r²SCAN+rVV10 predicts that In2ZrF6 (space group P-3m1) (-2.4% biaxial strain in the (0001) plane) has a lowest optical phonon frequency at Γ (imaginary shown as negative) of -31.29 cm⁻¹.
In experiments on TiSe2 (P-3m1), the band gap is 0.07 eV (1T, normal state (1x1x1), 300 K, earlier equilibrium experiments). HSE03 predicts that 1T-titanium diselenide has a computed electronic band gap of 0.00 eV.